{"compound": "TaW2N3", "space_group": "Cm", "method": "PBEsol", "formation energy per atom [eV atom⁻¹]": -0.63}
{"compound": "ordered Ba0.25Sr0.75Te", "space_group": "P4/mmm, No. 123", "method": "vdW-DF-cx", "remark": "doubtful: it includes the strain energy of another functional's geometry", "formation energy per atom [eV atom⁻¹]": -1.78}
{"compound": "RbKLi2Te2", "space_group": "P4mm", "method": "GAM", "formation energy per atom [eV atom⁻¹]": -0.84}
{"compound": "ε-Ti2N", "method": "r²SCAN", "formation energy per atom [eV atom⁻¹]": -1.47, "measured": "formation enthalpy -397.4 kJ/mol (handbook value quoted as experimental)"}
{"compound": "RhTiLiGe", "space_group": "F-43m, No. 216", "method": "RPA@r²SCAN", "formation energy per atom [eV atom⁻¹]": -0.73}
{"compound": "Zn2LaCaAs2", "space_group": "P-3m1, No. 164", "method": "PET-OMat-S (machine-learned potential)", "formation energy per atom [eV atom⁻¹]": -0.77}
{"compound": "ordered Mg0.75Zn0.25Se", "space_group": "R-3m, No. 166", "method": "LAK", "remark": "doubtful: it includes the strain energy of another functional's geometry", "formation energy per atom [eV atom⁻¹]": -1.10}
{"compound": "SnPb2MgS4", "space_group": "P2/m, No. 10", "method": "PBEsol", "formation energy per atom [eV atom⁻¹]": -0.72}
{"compound": "SnZrBa2N4", "space_group": "I-4, No. 82", "method": "LDA", "remark": "doubtful: it includes the strain energy of another functional's geometry", "formation energy per atom [eV atom⁻¹]": -1.01}
{"compound": "Zr4Si2CN", "space_group": "P-3m1, No. 164", "method": "LDA", "formation energy per atom [eV atom⁻¹]": -1.14}
{"compound": "GaAlInP3", "space_group": "Cc, No. 9", "method": "LDA", "remark": "doubtful: it includes the strain energy of another functional's geometry", "formation energy per atom [eV atom⁻¹]": -0.40}
{"compound": "Al4Au4TiZr3", "space_group": "C2/m, No. 12", "method": "PET-OMat-S (machine-learned potential)", "formation energy per atom [eV atom⁻¹]": -0.60}
{"compound": "Sr3PbS4", "space_group": "P4/mmm, No. 123", "method": "r²SCAN", "formation energy per atom [eV atom⁻¹]": -2.04}
{"compound": "ordered Hf0.5Ti0.5W2", "space_group": "F-43m, No. 216", "method": "PBEsol", "formation energy per atom [eV atom⁻¹]": -0.05}
{"compound": "Al3GaPSb3", "space_group": "Pm, No. 6", "method": "PBEsol", "formation energy per atom [eV atom⁻¹]": -0.18}
{"compound": "Hg2Cd3S4Te", "space_group": "R3m, No. 160", "method": "PET-MAD-S 1.6 (machine-learned potential)", "formation energy per atom [eV atom⁻¹]": -0.54}
{"compound": "AgNaF2", "space_group": "P21/m, No. 11", "method": "PBEsol", "formation energy per atom [eV atom⁻¹]": -1.78}
{"compound": "Mn3V", "space_group": "Pm-3m, No. 221", "method": "LDA", "formation energy per atom [eV atom⁻¹]": 0.04}
{"compound": "SnMgO3", "space_group": "Cmcm, No. 63", "method": "PBEsol", "formation energy per atom [eV atom⁻¹]": -2.03}
{"compound": "K2Cs2OBr2", "space_group": "I4/mmm, No. 139", "method": "SCAN", "formation energy per atom [eV atom⁻¹]": -1.75}
{"compound": "GaLiSeS", "space_group": "I212121, No. 24", "method": "r²SCAN", "formation energy per atom [eV atom⁻¹]": -1.13}
{"compound": "Zn2BeS3", "space_group": "Imm2, No. 44", "method": "r²SCAN", "formation energy per atom [eV atom⁻¹]": -1.06}
{"compound": "CuNi2Hf", "space_group": "P4/mmm, No. 123", "method": "PBEsol", "formation energy per atom [eV atom⁻¹]": -0.31}
{"compound": "VW3C4", "space_group": "P-6m2, No. 187", "method": "WC", "remark": "doubtful: it includes the strain energy of another functional's geometry", "formation energy per atom [eV atom⁻¹]": -0.21}